compound  space group  system  functional  calculated bandgap [eV]  experimental value
Ba2ZnAsSb  P21/m  -  DD-PBE0  0.91  -
Zr6Al2GaC3  C2/m  (001) biaxial strain, ε = -3%  MS0  0.00  -
ordered CdSe0.5S0.5  Cmmm  -  GAM  0.95  -
TiCu4Al  F-43m  -  rev-vdW-DF2  0.00  -
KSe  P-6m2  on the lattice of RbSe  DFT-HSE06  1.61  -
ordered Hf0.25Zr0.75O2  C222  constrained to the HfTi3O8 lattice  SCAN+rVV10  4.71  -
Mn2CuGe  P4/mmm  -  DFT-r2SCAN  0.00  -
AuCu3In2  Amm2  -  N12  0.00  -
YScIn2N4  R-3m  under 15 GPa pressure  GW (G₀W₀@r2SCAN)  2.94  -
NiNbTe  P3m1  constrained to the NiSbTe lattice  BEEF-vdW  0.00  -
Mg5CdO6  P-6m2  -  DFT-HSE06  3.27  -
rock-salt BaTe  Fm-3m  -  OFR2  1.74  -
Ca2Bi2AlBO8  Cm  -  HISS  4.76  -
TlAlPAs  Cm  -  HISS+SOC  1.17  -
ordered Mo0.75W0.25Se3  R-3  -  DFT-HSE06  0.00  -
TiAlC2  P-6m2  -  DFT-HSE06  0.00  -
Pb3Sn2Se4Te  R3m  sheared by +6.75% between the [0001] and [1-100] axes  LAK  0.57  -
NiPt3  Pm-3m  constrained to the TaPt3 lattice  DFT-HSE06  0.00  -
Ge3Si6C  Cm  +3% uniaxial deformation along [001], cell otherwise fixed  DFT-HSE06  0.58  -
ordered Ba0.5Sr0.5Ca2LaNi  I4/mmm  -  HISS  0.00  -
ordered Zn0.2Hg0.8S0.2Se0.8  Imm2  constrained to the ZnCd4SSe4 lattice  DFT-HSE06  0.27  -
rutile germanium dioxide  -  -  SG4  1.61  band gap 4.6 eV (rutile)
BaPtCuZn  R3m  -  DFT-HSE06  0.00  -
ordered Si0.5Ge0.25Sn0.25  P3m1  biaxially strained by -3% in the (10-10) plane, cell otherwise fixed  DFT-PBEsol  0.00  -
Rb2CuAuC4  Pmmm  -  DFT-HSE06  3.07  -
AsP  P-3m1  -  HSE06+D3(BJ)  0.00  P0.5As0.5 (alloy, Cmce): band gap 0.26 eV (absorption edge from polarised infrared reflection)
Y4Ga2N  I4/mmm  -  DFT-HSE06  0.00  -
CaCdCu4O6  Pmm2  -3% biaxial strain in the (100) plane  HSE12s  0.00  -
Mg3Hg3S4Se2  P3m1  on the lattice of Cd3Hg3S4Se2  DFT-HSE06  0.80  -
ordered Ge0.25Si0.75  Pmmn  -  DFT-HSE06  1.13  -
TaVMoS6  P3m1  -  rVV10  0.00  -
Ga5AlN6  Cmmm  (001) biaxial strain, ε = +2%  DFT-HSE06  1.84  -